rhombohedral LaYSc2O6 in R32 (at a pressure of 8 GPa) was studied in MACE-MPA-0 (machine-learned potential), where its volume equals 13 Å³/atom. HfSi2N4 in R3m (on the lattice of GeSi2N4) was studied in HSE06, where its calculated band gap equals 3.5 eV. Within PBEsol, trigonal Ga2AlP2Sb in P3m1 is found to have a bulk modulus of 70 GPa. Within LDA, cubic LiAgPtSn in F-43m is found to have a lowest optical phonon at the zone centre (negative if imaginary) of 139.5 cm⁻¹. monoclinic Ga2AlN3 in Cm was studied in PET-OMAD-S (machine-learned potential), where its volume equals 11 Å³/atom. Within rVV10, monoclinic GePtS2Se2 in P2/m (in the unit cell of HfPtS2Se2) is found to have a mean distance to the nearest neighbour of 2.478 Å and a mean distance from the Ge site to its 6 nearest neighbours of 2.538 Å. Measurements on AlN (P63mc) find a bulk modulus of 207.9 GPa (hexagonal). w-AlN was studied in PBEsol+D3, where its bulk modulus equals 201 GPa. Within PBEsol, orthorhombic In2SbCl in Pmn21 (under uniaxial strain of -2% in the [010] direction) is found to have a lattice constant a of 4.531 Å, a lattice constant b of 9.061 Å, a lattice constant c of 5.545 Å, a density of 5.643 g/cm³, a mean distance to the nearest neighbour of 2.700 Å and a shortest distance from In to its first shell of neighbours of 2.596 Å. tetragonal ordered AlP0.5As0.5 in P-4m2 (under uniaxial strain of -1% in the [110] direction) was studied in HSE06@PBE, where its calculated smallest direct gap equals 2.103 eV. HfZr3O8 in Amm2 was studied in HSE06@PBE, where its calculated smallest direct gap equals 6.271 eV. Within PET-OMat-S (machine-learned potential), orthorhombic FeCoPdCu in Pmmm is found to have a shear modulus (Hill average) of 65.40 GPa, a Young's modulus (Hill average) of 172.8 GPa, a Poisson's ratio (Hill average) of 0.321, a longitudinal speed of sound in a polycrystal of 5.152 km/s, a transverse speed of sound in a polycrystal of 2.643 km/s and an elastic Debye temperature of 378.5 K. When MnCoNiGe (alloy, Fm-3m) is measured, the saturation moment per atom is 1.025 μB (5 K, magnetisation isotherm to 50 kOe). Within r²SCAN, MnCoNiGe in F-43m is found to have a net moment of 1.4 μB/atom.